First-principles data

Task: estimate the PET-MAD-S 1.6 (machine-learned potential) result for TaWN₂ (P6̄m2, #187) (-0.75% biaxial strain in the (10-10) plane).
Answer: V/N 10 Å3/atom

Q: What does PBE0@PBE give for InGaAl₂N₄ (I4̄, #82) (+1.2% uniaxial strain along [100])?
A: The theoretical minimum direct band gap is 4.066 eV.

Q: What does PBEsol give for PbCaTi₂O₆ (Cmcm, #63)?
A: The ΔH_f is -2.8 eV atom⁻¹.

As measured, unstrained Cs2TiF6 (P-3m1) has a volume of 18.59 Å³/atom (295 K, diffraction).
Q: What does LDA give for Cs₂TiF₆ (cesium hexafluorotitanate(IV)) (P3̄m1, #164) (+1.2% uniaxial strain along [1-100])?
A: The V/N is 17 Å3/atom.

Q: What does PBE give for MoSi₂C₃ (P6₃mc, #186)?
A: The density of states within about 0.4 eV of the Fermi energy is 0.304 states/eV per atom.

Q: What does PBEsol give for ordered In₀.₅Al₀.₅N (P3m1, #156) (+2% biaxial strain in the (11-20) plane)?
A: The energy difference ΔE with respect to the unstrained lattice is 9.990 meV/atom and the mean in-plane normal stress in the tension-positive convention is 6.220 GPa.

Q: What does PBEsol give for a 2D sheet of Zr₂VWSe₈ (+1.2% biaxial strain in its plane) (remark: not the ground state; doubtful)?
A: The magnetization M is 0.2 μB per atom.

Task: estimate the PBE result for Ir2P (Fm-3m).
Answer: ΔH_f -0.4 eV atom⁻¹

Task: estimate the PBEsol result for Na2CoAlO4 (C2/m) (-1.6% uniaxial strain along [001]).
Answer: longest Co–X distance (X = first-shell neighbor) 1.941 Å and mean transverse normal strain 0.343 %

Q: What does MACE-MPA-0 (machine-learned potential) give for ZrWSi₄ (F222, #22) (remark: without LO-TO splitting)?
A: The highest optical phonon frequency at Γ is 375 cm⁻¹.

Q: What does PBEsol give for HfTi2N3 (C2/m)?
A: The ΔH_f is -1.9 eV atom⁻¹.

Q: What does PBE+D3(BJ) give for VS₂ (vanadium(IV) sulfide) (Pa3̄, #205)?
A: The magnetization M is 1.0 μB per atom.